PBE+D3 predicts that the (11-20) surface of rhombohedral CsGeBr3 (R3m) (16.0 Å film) has an EA of 3.5 eV. GGA-PBE predicts that Cd2HfZrO6 (R3) has a V/N of 14 Å³/atom. GGA-PBE predicts that ordered Si3.5Ge1.5C2 (R3m, rhombohedral) has an a-axis length of 3.304 Å and a cell parameter along the c axis of 62.92 Å. r2SCAN+rVV10 gives Bi substituting for Nb in WNbSe2Te2 (P3m1) (1 in 4) an electronic DOS in a window of about ±0.4 eV centered on the Fermi energy of 0.330 states/eV per atom. r²SCAN gives the point defect Zn_{In} in Cu2InO4Sc (P-3m1, trigonal) (biaxial ε_∥ = -1% on (0001), doping level 1/4) a total spin moment m_s of the cell of 1 Bohr magnetons and a maximum local spin moment of 0.119 Bohr magnetons. r2SCAN+D4 predicts that a sheet of InGaSe2 (P3m1) (2 layers) (remark: doubtful) has an EA of 4.6 eV. PET-OMat-S (machine-learned potential) gives ordered Ga0.8Al0.2P0.4As0.6 (R3m, rhombohedral) a c44 of 37.26 GPa, a VRH Poisson's ratio of 0.239, a H_V (empirical estimate) of 6.340 GPa, a longitudinal acoustic velocity (polycrystalline average) of 5.301 km/s, a shear sound speed (polycrystalline) of 3.103 km/s and a Debye temperature from elastic wave velocities of 362.5 K. GGA-PBEsol gives the (100) surface of CoPtNi (P4/nmm) (3.9 Å film) a work function φ of 4.8 eV. WC gives GeSiW (Cmmm, orthorhombic) an electronic DOS in a window of about ±0.2 eV centered on the Fermi energy of 0.182 states/eV per atom. GGA-PBE gives the neutral point defect V_{Si} in zinc-blende Si0.5Ge0.5 (54-atom host supercell) (remark: doubtful) a total spin moment m_s of the cell of 0.249 Bohr magnetons and a maximum local spin moment of 0.018 Bohr magnetons. LDA gives the point defect Sr_{Na} (14-fold site) in ordered Na0.5Li0.5C (C2, monoclinic) (1 in every 6 substituted) (remark: doubtful: a missing or small moment may come from starting with too little spin, or none) a calculated max. energy gap near E_F of 2.803 eV and a calculated highest occupied to lowest unoccupied eigenvalue gap of 0.000 eV. TPSS gives the point defect Ga_{Sc} in orthorhombic perovskite scandium aluminate (1 in every 8 substituted) (remark: doubtful: it includes the strain energy of another functional's geometry) a ΔE_sub of 4.7 eV. GGA-PBE predicts that rock-salt indium nitride has a V/N of 13 Å³/atom. When InN (P63mc) is measured, the volume is 15.39 Å³/atom (diffraction). HSE06@PBE predicts that ordered Zn0.2Cd0.8S0.8Se0.2 (Cm, monoclinic) has a calculated E_g of 1.8 eV. GGA-PBE predicts that B3 aluminum antimonide has an arithmetic mean of the Voigt and Reuss shear moduli of 29.16 GPa, a Young's modulus (Voigt–Reuss–Hill average) of 73.24 GPa, a c11 of 77.42 GPa, a c12 of 36.27 GPa and a c44 of 36.84 GPa. Measurements on it find a shear modulus of 31.9 GPa, a Young's modulus of 79.4 GPa (zincblende, isotropic polycrystal average), a C11 of 89.4 GPa (300 K), a C12 of 44.27 GPa (single crystal, 300 K) and a C44 of 40.76 GPa (single crystal, 298 K). r²SCAN predicts that the (11-20) face of CGeSi2 (R3m, rhombohedral) (film thickness 6.8 Å) has a work function φ of 4.6 eV. rev-vdW-DF2 gives a sheet of ordered SnS0.5Se0.5 (Pmc2_1, orthorhombic) (2L) an energy of cleavage of 0.5 J/m². PBEsol+D3 gives the (11-20) face of Föppl-structure lithium peroxide (film thickness 7.9 Å) an EA of 2.7 eV. rev-vdW-DF2 gives the (110) face of B2 CoHf (film thickness 8.8 Å) (remark: not the ground state; doubtful: it includes the strain energy of another functional's geometry) a surface energy of 1.9 J/m². LDA gives PtS2Se2Sn (Pm, monoclinic) (remark: doubtful: the gap is so narrow that the bands may be crossed or inverted) a calculated E_g^dir of 0.474 eV. GGA-PBE predicts that the (100) surface of Cd2ZnSe3 (I-4m2) (8.5 Å film) has a valence band maximum below the vacuum level of 5.7 eV. LDA predicts that a sheet of ordered In0.75Ga0.25Te0.5Se0.5 (Cm, monoclinic) (2L) has a calculated E_g of 0.7 eV. GGA-PBEsol gives the neutral point defect Zn_{Si} in ZnSiN2 (zinc silicon nitride) (R3m, rhombohedral) ((0001) biaxial strain ε = -1.2% (indexed on the ordered crystal's axes), 28 atoms per cell, elemental reference states) an energy of formation of 1.9 eV. LDA predicts that ordered Ba0.5Sr0.25Ca0.25TiO3 (I4/mmm, tetragonal) has a bulk modulus B of 199 GPa.